PBE gives a two-dimensional (2D) nanosheet of InSe (isotropic in-plane strain of -1.5%) a calculated VBM–CBM gap of 1.71 eV.

LDA gives Fe3SSe2 (P-6m2) a net magnetic moment μ of 1.15 μB/atom.

In experiments on unstrained Ge (4-layer polytype, P63/mmc), a = 3.99, c = 13.107 Å (powder X-ray diffraction refinement). In experiments on unstrained Ge (diamond cubic, Fd-3m), the density is 5.36 g/cm³. PBEsol predicts that 4H-Ge (-3% isotropic strain within the (10-10) plane) has a c lattice constant of 12.77 Å, a mass per unit volume of 5.483 g/cm³, an average nearest-neighbor distance of 2.415 Å, a shortest Ge–X distance (X in the first shell) of 2.408 Å, a maximum first-shell Ge–neighbour separation r_max of 2.448 Å and a strain perpendicular to the (10-10) plane of 1.679 %.

Stillinger-Weber (force field) predicts that ordered CdSe0.25Te0.75 (R3m) has a volume of 32.3 Å³ per atom.

PBE gives TiNbCN (R3m) an average DOS within approximately ±0.2 eV of the Fermi level of 0.342 states/eV per atom and an average Fermi velocity of 6.388 10⁵ m/s.

LDA gives a two-dimensional (2D) nanosheet of HfSnS2Se2 (remark: doubtful) a work function of 6.19 eV.

PBEsol predicts that GaAl2Sb3 (Imm2) (+0.75% [010] uniaxial strain) (remark: doubtful) has an ε(0) of 15.4.

PET-MAD-S 1.6 (machine-learned potential) gives SiHfCN (Cm) (remark: without LO-TO splitting) a highest optical phonon frequency at Γ of 781 cm⁻¹.

PBE predicts that a sheet of BiInSe3 (+1.2% uniaxial strain in its plane, at right angles to a shortest lattice vector) has a conduction band minimum below the vacuum level of 5.07 eV.

LDA gives Hf2WTaO8 (Cmmm) a maximum first-shell Ta–neighbour separation r_max of 2.041 Å.

r²SCAN+SOC predicts that half-Heusler YPtSb (-1% isotropic strain within the (001) plane) has a strain energy per atom of 2.900 meV per atom and a mean in-plane normal stress in the tension-positive convention of -1.990 GPa.

PBE+D3(BJ) gives FeTaP2I2 (P-6m2) (+1.6% isotropic strain within the (0001) plane) a lattice parameter a of 3.485 Å, a c lattice constant of 11.98 Å, a mass per unit volume of 7.281 g/cm³, an average nearest-neighbor distance of 2.537 Å, a shortest Fe–X distance (X in the first shell) of 2.298 Å and a maximum first-shell Fe–neighbour separation r_max of 2.298 Å.